First-principles data

| Compound | Symmetry | System | Theory | Remark | Result | observed |
|---|---|---|---|---|---|---|
| trigonal Si2Te3 | P-31m | - | r2SCAN+D4 | - | bulk modulus 29 GPa | - |
| monoclinic AgClSb2Te3 | P21/m | (210) slab | the study of adsorption in HSE06 (starting from r2SCAN+rVV10's structures) | - | adsorption energy of CO by HSE06 -0.19 eV | - |
| orthorhombic BeCuGaSe3 | C2221 | - | DFT-r2SCAN | - | magnetic moment 0.00 μB/atom | - |
| cubic Ag3Ge5P6 | I-43m | - | r2SCAN+rVV10 | - | volume 19.6 Å³/atom | volume 19.64 Å³/atom (diffraction) |
| rhombohedral Ag2O6TeZr | R-3 | - | DFT-HSE06 | - | magnetic moment 0.00 μB/atom | - |
| monoclinic I5PSr4 | C2/m | - | the study of doping limits (r2SCAN+rVV10, against HSE06's band edges) | - | n-type doping limit below the conduction-band bottom -0.85 eV; p-type doping limit above the valence-band top 0.70 eV; lower doping limit -0.85 eV | - |
| Li2CdGeS4 | Pmn21 | - | a calculation of effective masses (r2SCAN on HSE06+D3's structure, without spin-orbit coupling) | - | density-of-states mass of the electrons 0.31 mₑ; density-of-states mass of the holes 1.90 mₑ; mean hole mass 1.54 mₑ; electrons' least distance to the next band, among the states near their edge 0.36 eV; electron mass in the lightest direction 0.21 mₑ; electron mass in the heaviest direction 0.39 mₑ | - |
| orthorhombic GeLiO4Sc | Pnma | (010) slab | DFT-r2SCAN | may be polar | surface energy 1.41 J/m2 | - |
| triclinic O12Y4Zr3 | P-1 | - | r2SCAN+rVV10 | - | density 5.46 g/cm³; energy above competing phases -11 meV/atom; cohesive energy 7.56 eV/atom | - |
| K2MgSnS4 | I-4 | (101) surface | DFT-r2SCAN | - | surface energy 0.45 J/m2 | - |
| Nd2NiCoO6 | P21/c | - | DFT-HSE06 | 4f levels left out | theoretical least direct gap 1.96 eV | - |
| Cu2ZrSn | Fm-3m | - | DFT-r2SCAN | - | density 8.52 g/cm³; energy above competing phases 158 meV/atom; cohesive energy 4.34 eV/atom; states at Fermi level 0.38 per eV per atom | - |
| ZrPtSi | Pnma | (210) surface, slab: large | RPBE | - | adsorption energy of H by RPBE -0.35 eV; adsorption energy of CO by RPBE -1.025 eV; adsorption energy of H less that of CO by RPBE 0.68 eV | - |
| orthorhombic Ge4Hf3Sc2 | Pnma | - | r2SCAN+rVV10 | the magnetic order is undecided | magnetic moment 0.09 μB/atom | - |
| In36RuTe18Se17 | P3m1 | - | r2SCAN+rVV10 | - | volume 31.5 Å³/atom | - |
| orthorhombic CuGe3Pr2 | Fmmm | - | r2SCAN+rVV10 | - | elongation of the equilibrium shape 1.04; flatness of the equilibrium shape 1.022; mean surface energy of the equilibrium shape 1.17 J/m²; formation energy of a 5 nm particle -0.616 eV per atom; sphericity of the equilibrium shape 0.93 | - |
| 1T'-TaTe2 | C2/m | - | r2SCAN+D4 | - | bulk modulus 37 GPa | - |
| cubic CuF6Sb | Fm-3m | - | DFT-HSE06 | - | theoretical least direct gap 0.48 eV | - |
| orthorhombic AgMg4Sr | Cmcm | (061) slab | DFT-r2SCAN | - | work function 3.23 eV | - |
| orthorhombic BeCd4Te5 | Imm2 | - | r2SCAN+rVV10 | - | density 5.72 g/cm³; cohesive energy 2.65 eV/atom | - |
| Nb2BC | Cmcm | (010) surface | RPA, on RPBE's structures | - | adsorption energy of CO in the RPA -3.05 eV | - |
| tetragonal GaGePt6 | I-42m | - | DFT-r2SCAN | - | volume 15.1 Å³/atom | - |
| tetragonal ordered CdTe0.5Se0.5 | P-4m2 | P-for-Se substitution (PSe) | the study of a defect (r2SCAN+rVV10, along one configuration coordinate) | - | width of the defect's emission band at half its height, at 300 K 0.14 eV | - |
| hexagonal Os3Re | P63/mmc | - | DFT-r2SCAN | - | volume 14.2 Å³/atom | - |
| triclinic AgGaS5Zn3 | P1 | P-for-S substitution (PS) | r2SCAN, against HSE06's band edges | - | defect's deepest level, from the nearer band edge 0.60 eV; dopant acceptor level above the valence-band top 0.60 eV | - |
| tetragonal Al3Os | P42/mnm | (110) slab | r2SCAN+rVV10 | - | surface energy 2.08 J/m2 | - |
| rhombohedral AgBiS2 | R-3m | - | r2SCAN+D4 | - | shear modulus 21 GPa; Young's modulus 56 GPa | - |
| Dy3Sc2S7 | C2/m | - | DFT-r2SCAN | - | volume 21.1 Å³/atom | - |
| HfTe | R-3m | - | r2SCAN+rVV10 | - | volume 28.1 Å³/atom | - |
| Ba2Ga7Sn | P-4m2 | - | r2SCAN+rVV10 | - | magnetic moment 0.00 μB/atom | - |
| orthorhombic Ge2KN3 | Cmc21 | (110) slab | r2SCAN+rVV10 | - | surface energy 1.09 J/m2 | - |
| orthorhombic Co3Fe2Th | Cmmm | (131) slab | DFT-r2SCAN | - | surface energy 1.90 J/m2 | - |